Calculated properties

Zr3Co8Zn intermetallic (space group Cm, no. 8), neutral vacancy on the Zr sublattice (next to 12 Co and 4 Zr), periodic cell with 36 atoms by r2SCAN+rVV10 => density of states within about 0.4 eV of the Fermi level 0.873 states/eV per atom, spin polarisation near the Fermi level -42.12 %, net spin moment of the cell 30.27 μB, largest spin moment on one atom 1.748 μB
RhCo (space group P4/mmm), (110) surface, 9.2 Å film by DFT (LDA) (remark: doubtful: it includes the strain energy of another functional's geometry) => surface energy 2.96 J/m²
scandium zirconium nitride Sc2ZrN2 (space group R-3m, no. 166), (11-20) facet, 11.2-Å-thick slab by HSEsol => density of states within about 0.2 eV of the Fermi level 0.390 states/eV per atom
PbIn2HgI2Cl2 (space group Cm, no. 8) by DFT (LDA) (remark: doubtful: it includes the strain energy of another functional's geometry) => energy of formation -0.91 eV per atom
calcium zinc oxysulfide (CaZnOS) (space group P63mc, no. 186) by DFT-HSE06 => calculated smallest direct gap 3.960 eV [experimental value: optical gap = 4.5 eV (the peak of the host exciton's band, not its onset, at 10 K, by luminescence excitation spectroscopy, on a powder)]
AlB2-type zirconium diboride (space group P6/mmm, no. 191), vanadium substitutional on Zr, 1 of 8 replaced by DFT-PBEsol => substitution energy 1.71 eV
Mn4RuCo3 intermetallic (space group Pmmm, no. 47), Ir substitutional on Ru, 1 of 4 replaced by DFT-r2SCAN => density of states within about 0.4 eV of the Fermi level 0.785 states/eV per atom, spin polarisation near the Fermi level 61.42 %, net spin moment of the cell 62.2 μB, largest spin moment on one atom 3.153 μB
fergusonite LaNbO4 (space group C2/c), Zn substituting for Nb, 1 in 4 by DFT-r2SCAN => lattice constant a 7.935 Å, lattice constant b 11.56 Å, lattice constant c 5.580 Å, mean distance from the doped site to its 4 nearest neighbours 1.954 Å, change in volume per atom 0.161 %